Simulation summary

We ran PBE+D3(BJ) on CdZnCl4 in C2/m and found that its unit-cell edge length a is 11.88 Å, its lattice parameter b is 3.695 Å, its lattice constant c is 6.464 Å, its density is 3.809 g/cc, its average nearest-neighbor distance is 2.512 Å and its β angle of the conventional unit cell is 100.9 °. When NbO4Ti in I-4m2 is calculated with PBE, the unit-cell edge length a is 3.925 Å, the lattice constant c is 9.791 Å, the density is 4.508 g/cc, the average nearest-neighbor distance is 2.006 Å and the smallest interatomic separation is 2.004 Å. We ran PBE+D3(BJ) on the I_S defect (site 3 of 4) in S2Se2TiZr in P3m1 (1 in 12) and found that its unit-cell edge length a is 3.563 Å, its lattice constant c is 23.62 Å, its mean distance between the dopant and its 3 nearest neighbours is 2.953 Å and its change in average atomic volume is 2.485 %. We ran r2SCAN on β′-MoO3 and found that its unit-cell edge length a is 7.191 Å, its lattice parameter b is 7.621 Å, its lattice constant c is 10.53 Å and its β angle of the conventional unit cell is 132.0 °. In the lab, MoO3 (P21/c) shows a = 7.425 Å (neutron powder diffraction, on the paper's own axes). When the Mn_Ni defect (site 3 of 4) in ordered NiGe0.25Si0.75 in Pm (1 in 16) is calculated with PBEsol, the unit-cell edge length a is 5.216 Å, the lattice parameter b is 3.288 Å, the lattice constant c is 5.671 Å, the mean distance between the dopant and its 10 nearest neighbours is 2.481 Å and the change in average atomic volume is 0.257 %. When AsGaIn4P4 in Cm is calculated with PBE, the unit-cell edge length a is 7.244 Å, the lattice parameter b is 4.183 Å and the lattice constant c is 17.29 Å. When HfZr2CN2 in Imm2 is calculated with PBE, the unit-cell edge length a is 3.265 Å, the lattice parameter b is 4.607 Å, the lattice constant c is 9.819 Å, the density is 9.015 g/cc, the average nearest-neighbor distance is 2.294 Å and the smallest interatomic separation is 2.274 Å. When AlNZr2 in P63/mmc is calculated with PBE, the unit-cell edge length a is 3.254 Å and the lattice constant c is 14.40 Å.